Simulation summary

formula, space group, system, functional, result, observed
HfZrO4 (hafnium zirconate), "Pmmn, orthorhombic", "biaxial ε_∥ = +1%, (001) plane", GLLB-SC, CBM effective mass 1.14 m_0, -
SnTaTe4, -, two-dimensional crystal, PET-OMAD-S (machine-learned potential), lowest ω_opt(Γ) (< 0 if imaginary) 17.81 cm⁻¹, -
Ge2HfZrO6, "P4/mmm, tetragonal", -, DFT-PBE, calculated energy band gap 1.43 eV, -
2H-plumbous iodide, -, "biaxial ε_∥ = -0.75%, (0001) plane", r²SCAN+D3(BJ), atomic volume 42.6 A^3/atom, unstrained PbI2 (P-3m1): volume 41.79 Å³/atom (diffraction)